DFT results

With DFT (PBEsol), we obtain for TaNbCo3Ni3 (Amm2) a N(E) within ~0.2 eV of E$_{F}$ of 0.726 states/eV per atom, a spin polarization P close to the Fermi level of -22.23 %, a modulus of rigidity (Hill average) of 114.2 GPa, a VRH-averaged elastic modulus E of 298.1 GPa, a largest on-site spin moment of 0.209 μ_B and a Poisson's ratio from the Hill-averaged bulk and shear moduli of 0.305.
With hybrid DFT (HSE06), we obtain for tetragonal GdVO$_{4}$ (gadolinium vanadate) (I4$_{1}$/amd) (uniaxial strain ε = +0.5% along [110]) a largest on-site spin moment of 6.844 μ_B.
With DFT (r2SCAN), we obtain for wolframite-type NiMoO4 (P2/c) a total magnetic moment per atom of 0.3 μB per atom.
With DFT (r2SCAN), we obtain for hexagonal Ti$_{4}$AlN$_{3}$ (P6$_{3}$/mmc) (under biaxial strain of +1% in the (10$\bar{1}$0) plane) a lattice parameter c of 23.63 Å, a mass per unit volume of 4.735 g cm⁻³, an average distance from each atom to its closest neighbor of 2.182 Å, a minimum first-shell distance around N of 2.066 Å, a longest N–X distance (X = first-shell neighbor) of 2.145 Å and an out-of-plane strain normal to (10$\bar{1}$0) of -0.515 %. As measured, unstrained Ti4AlN3 (413 MAX phase, P63/mmc) has a density of 4.7 g/cm³. As measured, unstrained Ti4AlN3 (hexagonal, P63/mmc) has a = 2.99, c = 23.38 Å (298 K).
Calculations on monoclinic Y$_{2}$TaMoCSi$_{2}$ (Cm) with HSE12+SOC yield a calculated bandgap energy of 0.0 eV.
Calculations on tetragonal KLaHf$_{2}$O$_{6}$ (P4/mmm) with MACE-MPA-0 (machine-learned potential) yield a volume per atom of 14 Å³ per atom.
With DFT (PBEsol), we obtain for hexagonal Mn$_{3}$CdGe$_{2}$ (P6/mmm) a volume per atom of 16 Å³ per atom.
Calculations on orthorhombic RePt$_{3}$O$_{6}$ (Cmmm) with MACE-MPA-0 (machine-learned potential) (remark: without LO-TO splitting) yield a top zone-centre optical mode of 535 1/cm.
With DFT (r2SCAN), we obtain for tetragonal Ir$_{5}$GaAl$_{4}$ (P4/mmm) (strained +4.5% in shear between [110] and [001]) a N(E) within ~0.2 eV of E$_{F}$ of 0.270 states/eV per atom, an energy difference ΔE with respect to the unstrained lattice of 11.05 meV/atom and a stress in shear of 5.836 GPa.
Calculations on BiTe (F-43m) with PET-OMAD-S (machine-learned potential) yield a relative energy (rocksalt phase = 0) of 398.4 meV/atom.
With r2SCAN+D3(BJ)-ATM, we obtain for rhombohedral Ti$_{2}$Te$_{3}$ (R$\bar{3}$) (under biaxial strain of +3% in the (10$\bar{1}$0) plane) a N(E) within ~0.2 eV of E$_{F}$ of 0.748 states/eV per atom.
Calculations on monoclinic C$_{24}$H$_{16}$ (P2$_{1}$) (at p = 8 GPa) with DFT (LDA) (remark: doubtful: the gap is so narrow that the bands may be inverted) yield a m$_{e}$* of 0.78 mₑ.
Calculations on tetragonal Co$_{2}$B (dicobalt boride) (I4/mcm) (antiferromagnetic order between adjacent (001) planes) with AM05 yield a N(E) within ~0.4 eV of E$_{F}$ of 1.405 states/eV per atom and a largest on-site spin moment of 0.396 μ_B. In the lab, Co2B (tetragonal I4/mcm) shows an ordered moment of 0.76 μB (for Co, magnetization).
Calculations on tetragonal SrAuGe$_{3}$ (I4mm) with BEEF-vdW yield an E$_{f}$ of -0.3 eV/atom.
Calculations on cubic Mg$_{6}$TiO$_{8}$ (Fm$\bar{3}$m) with MS1 yield a hole eff. mass (directional harmonic avg.) of 2.056 mₑ.
Calculations on monoclinic In$_{2}$Se (indium(I) selenide) (C2/m) with DFT (r2SCAN) yield a N(E) within ~0.2 eV of E$_{F}$ of 0.149 states/eV per atom.